Calculated properties

compound, space group, case, method, remark, result, lab value
orthorhombic KAlTi2O6, Amm2, in the unit cell of KAlZr2O6, r2SCAN0, -, calculated electronic band gap 5.5 eV, -
hexagonal LuGaO3, P63cm, -, r2SCAN, -, "crystallographic density Dx 8.235 g/cm3; avg. NN distance rNN 1.978 Å; lattice parameter a 5.934 Å; c 11.61 Å; ⟨dNN⟩ (Lu site, 7-fold coordination) 2.269 Å", LuGaO3 (phase not stated): density 8.8 g/cm³
tetragonal Ca2TiMnO6, P4/mmm, -, PET-OMat-S (machine-learned potential), not the ground state, Voigt–Reuss–Hill shear modulus 99.25 GPa; aggregate Young's modulus Y (VRH) 245.8 GPa; elastic constant C11 298.7 GPa; elastic constant C12 81.39 GPa; elastic constant C13 83.36 GPa; elastic constant C33 314.9 GPa, -
α-Bi2O3, -, -, r2SCAN, -, lattice parameter a 5.882 Å; c 7.498 Å; crystallographic density Dx 9.305 g/cm3; avg. NN distance rNN 2.159 Å; interaxial angle β in the conventional cell 112.8 deg; closest interatomic contact involving bismuth 2.133 Å, "a = 5.849, b = 8.164, c = 7.504 Å (alpha, monoclinic, 300 K, synchrotron powder XRD, on the paper's own axes), density 9.371 g/cm³ (α (bismite), 298 K, X-ray density)"
orthorhombic MgZn2O3, Pmm2, -, HSE06@PBE, -, calculated minimum direct band gap 3.034 eV, "MgZn2O3 (alloy, P63mc): band gap 3.99 eV (film, optical transmission)"
hexagonal Sr2Ag2CTe, P-6m2, -, PBEsol, -, "crystallographic density Dx 6.141 g/cm3; avg. NN distance rNN 2.726 Å; lattice parameter a 4.422 Å; c 8.471 Å; ⟨dNN⟩ (Sr site, 6-fold coordination) 3.071 Å", -
GaAlO3, Pmn21, +1% biaxial strain in the (001) plane, PBEsol, -, E(ε) − E(0) 0.652 meV/atom; direction-averaged in-plane stress σip (positive for tension) 1.353 GPa, -
wurtzite MgO, P63mc, -1% biaxial strain in the (10-10) plane, HSE06@PBE, -, calculated electronic band gap 5.0 eV, unstrained MgO (Fm-3m): band gap 7.8 eV (direct)
A7 Sb, -, "[0001], [1-100] shear strain component = +4.5%", LDA, "doubtful: the k-mesh, or the interpolation on it, may be too coarse", "near-Fermi-level density of states (DOS, window half-width ≈ 0.2 eV) 0.097 states/eV per atom", -
cubic Ge, Ia-3, -, PW91, -, "near-Fermi-level density of states (DOS, window half-width ≈ 0.2 eV) 0.198 states/eV per atom", -
GaAsP2, -, "freestanding sheet, uniaxial strain εxx = -0.75%, x ∥ shortest lattice vector", PBE, -, transverse in-plane strain ε_trans 0.170 %, -
orthorhombic H2MnFeO4, Pmc21, "uniaxial ε_[010] = -1.5%, ε⊥ = 0", PET-OMat-S (machine-learned potential), -, E(ε) − E(0) 1.073 meV/atom; uniaxial stress σ (positive in tension) -2.620 GPa, -
hexagonal GaTaC2, P63mc, in the unit cell of GaVC2, PBEsol, -, wavenumber of the lowest-lying optical phonon at the Brillouin zone centre (negative if imaginary) 42.61 1/cm, -
monoclinic B2NP, C2/m, -, PBE+D3(BJ), -, mh* (harmonic average over directions) 0.504 m0; Voigt–Reuss–Hill shear modulus 63.91 GPa; aggregate Young's modulus Y (VRH) 156.8 GPa; Poisson's ratio from the Hill-averaged bulk and shear moduli 0.227, -
hexagonal ordered W0.25Mo0.75S2, P-6m2, under biaxial strain of -2% in the (0001) plane, HSE06@PBE, -, calculated minimum direct band gap 2.445 eV, -
hexagonal NaAlSiO4, P63, -, PBE, -, mh* (harmonic average over directions) 2.165 m0, -
trigonal Ge2Y2Te5, P-3m1, -, rev-vdW-DF2, -, electron band mass 0.18 m0, -
zincblende GaAs, F-43m, -, MACE-MPA-0 (machine-learned potential), -, Vickers hardness HV from an empirical formula 5.015 GPa; isotropic aggregate VP 4.629 km/s; S-wave velocity of the polycrystalline material 2.556 km/s; θD^el 295.5 K, "Vickers hardness 7.5 GPa (sphalerite, 50 g load), longitudinal speed of sound 5.24 km/s, transverse speed of sound 3.35 km/s (single crystal, 300 K, piezoelectrically active shear mode), Debye temperature 346 K (zincblende, from elastic constants)"
tetragonal NbAs, I41md, +3% [100] uniaxial strain, PBE, without LO-TO splitting, ω_max(Γ) 256 1/cm, "unstrained NbAs (non-centrosymmetric body-centred tetragonal (NbAs type), I41md): highest zone-centre phonon 268.2 cm⁻¹ (single crystal, 300 K, polarized micro-Raman)"
orthorhombic ordered Ba0.5Ca0.5MgZn, Amm2, -, PBE, -, lattice parameter a 9.705 Å; unit-cell parameter b 6.236 Å; c 10.54 Å; crystallographic density Dx 3.716 g/cm3; avg. NN distance rNN 3.080 Å; shortest Mg nearest-neighbour distance 2.885 Å, -
monoclinic La3LuO6, Pm, -, PBE, -, "⟨dNN⟩ (Lu site, 4-fold coordination) 2.154 Å", -
tetragonal BaAl2HfO6, P4/mmm, -, revTPSS, -, electron band mass 0.52 m0, -
trigonal CaGeP2, P3m1, -, r2SCAN, doubtful, "near-Fermi-level density of states (DOS, window half-width ≈ 0.2 eV) 0.189 states/eV per atom", -
orthorhombic GeHf2O6, C222, under biaxial strain of -2% in the (100) plane, PBE, doubtful, avg. NN distance rNN 1.847 Å; shortest Ge nearest-neighbour distance 1.762 Å; maximum first-shell Ge–neighbour separation r_max 1.762 Å, -